CHGNet 0.3.0 (machine-learned potential) predicts that FeSi-type CrSi (+1.5% uniaxial strain along [111]) has a cell volume per atom of 12.2 A^3/atom. Experimentally, unstrained CrSi (P213) has a volume of 12.33 Å³/atom (diffraction).
DFT (PBEsol) gives Ni2NF (space group R3m) (remark: doubtful) a formation energy from the elements of -0.31 eV per atom.
DFT (PBE) predicts that GeSi9C2 (space group P3m1) (+2.25% biaxial strain in the (0001) plane) has a N(E) within ~0.4 eV of E<sub>F</sub> of 0.079 states/eV per atom, a strain energy E<sub>s</sub> of 9.754 meV/atom and an average in-plane stress (tensile positive) of 3.958 GPa.
DFT (PBEsol) predicts that Al2PAs (space group P3m1) (+3.6% shear strain between [1-100] and [0001]) (remark: without LO-TO splitting) has a highest-frequency Γ mode without LO–TO splitting of 413 cm⁻¹.
r2SCAN meta-GGA gives Li<sub>4</sub>TiCO<sub>6</sub> (space group C2) (-1% biaxial strain in the (001) plane) a hole effective mass (harmonic mean over directions) of 2.122 m₀, a strain energy E<sub>s</sub> of 0.815 meV/atom and an average in-plane stress (tensile positive) of -1.332 GPa.
HSE06 hybrid DFT gives ordered Sn<sub>0.2</sub>Ge<sub>0.1</sub>Si<sub>0.7</sub> (space group Imm2) (+4.5% shear strain between [001] and [100]) a calculated band gap E<sub>g</sub> of 0.50 eV.
DFT (PBEsol) predicts that GaAs (space group Fm-3m) (on the lattice of InAs) has a compression modulus of 29 GPa. As measured, unstrained GaAs (F-43m) has a bulk modulus of 75.4 GPa (298 K, adiabatic).
DFT (PBEsol) predicts that SnO<sub>2</sub> (space group I4/mmm) has a calculated E<sub>g</sub> (direct) of 1.725 eV. Experimentally, SnO2 (P42/mnm) has a band gap of 3.6 eV (n-type).